DFT results

ordered Al₁.₅Ga₀.₅O₃ in R3, No. 146 by PBEsol → a-axis lattice constant 4.832 Å, lattice parameter c 13.12 Å
SiC in P3m1, Sb substituting for Si (site 2 of 5), 1 in 20 by PBEsol → a-axis lattice constant 3.105 Å, lattice parameter c 12.68 Å, average nearest-neighbor distance at the 4-coordinate dopant site 2.067 Å, per-atom volume change ΔV/V0 2.264 %
hexagonal InN, Ge-for-In substitution, 1-in-18 replacement by PBEsol → a-axis lattice constant 3.521 Å, lattice parameter c 5.704 Å, average nearest-neighbor distance at the 4-coordinate dopant site 1.915 Å, per-atom volume change ΔV/V0 -1.388 %
RbC8 in P6/mmm by PBE → a-axis lattice constant 4.971 Å, lattice parameter c 5.734 Å, D_calc 2.457 g/cm3, average nearest-neighbor distance 1.632 Å, separation of the closest pair of atoms 1.435 Å
ordered InP₀.₅As₀.₅ in I4̄2d, No. 122 by PBE → a-axis lattice constant 6.075 Å, lattice parameter c 12.13 Å, D_calc 4.976 g/cm3, average nearest-neighbor distance 2.610 Å, separation of the closest pair of atoms 2.590 Å
ZrV₂CN₂ in P3m1, No. 156, S-for-N substitution (next to 3 V and 3 Zr), doped with 12.5% sulfur by r²SCAN → a-axis lattice constant 3.096 Å, lattice parameter c 7.588 Å, average nearest-neighbor distance at the 6-coordinate dopant site 2.441 Å, per-atom volume change ΔV/V0 5.698 %
NbOBrI in C2, No. 5 by PBE+D3(BJ) → a-axis lattice constant 14.31 Å, unit-cell parameter b 3.885 Å, lattice parameter c 7.322 Å, D_calc 5.331 g/cm3, average nearest-neighbor distance 2.289 Å, β (conventional cell) 104.8 degrees
W3Mo in Cmmm by LDA → a-axis lattice constant 3.136 Å, unit-cell parameter b 4.446 Å, lattice parameter c 8.849 Å, D_calc 17.43 g/cm3, average nearest-neighbor distance 2.709 Å, separation of the closest pair of atoms 2.706 Å
PtSe2O5 in C2/c by rVV10 → a-axis lattice constant 12.12 Å, unit-cell parameter b 5.844 Å, lattice parameter c 6.987 Å, D_calc 6.036 g/cm3, average nearest-neighbor distance 1.790 Å, β (conventional cell) 105.8 degrees
B1 YBi by PBE → a-axis lattice constant 6.326 Å, D_calc 7.815 g/cm3, average nearest-neighbor distance 3.163 Å, separation of the closest pair of atoms 3.163 Å; vs expt.: a = 6.261 Å
perovskite-type ScRh₃B, C-for-B substitution, doped with 25% carbon by r²SCAN → a-axis lattice constant 4.090 Å, average nearest-neighbor distance at the 6-coordinate dopant site 2.021 Å, per-atom volume change ΔV/V0 -0.424 %
IrSn₂ in Fm3̄m, No. 225 by PBE → a-axis lattice constant 6.439 Å; vs expt.: a = 6.338 Å (fluorite type)
InGa4P2As3 in R3m, Pb substituting for In, 1 in 4 by PBE → a-axis lattice constant 4.071 Å, lattice parameter c 50.12 Å, average nearest-neighbor distance at the 4-coordinate dopant site 2.723 Å, per-atom volume change ΔV/V0 1.283 %
ordered W₀.₅Mo₀.₅S₀.₇₅Se₁.₂₅ in P3m1, No. 156, Sb-for-Mo substitution (next to 6 Se), 1-in-6 replacement by PBE+D3(BJ) → a-axis lattice constant 3.261 Å, lattice parameter c 25.07 Å, average nearest-neighbor distance at the 6-coordinate dopant site 2.715 Å, per-atom volume change ΔV/V0 2.092 %
NaLaOSe in R3m, No. 160 by PBE → a-axis lattice constant 4.007 Å, lattice parameter c 19.52 Å, D_calc 4.713 g/cm3, average nearest-neighbor distance 2.627 Å, separation of the closest pair of atoms 2.456 Å
double perovskite Ba2ScTaO6 in Fm-3m by PBEsol → a-axis lattice constant 8.219 Å, D_calc 7.137 g/cm3, average nearest-neighbor distance 2.191 Å, mean separation ⟨d⟩ between barium and its 12 closest neighbors 2.906 Å; vs expt.: a = 8.226 Å (powder, synchrotron X-ray diffraction)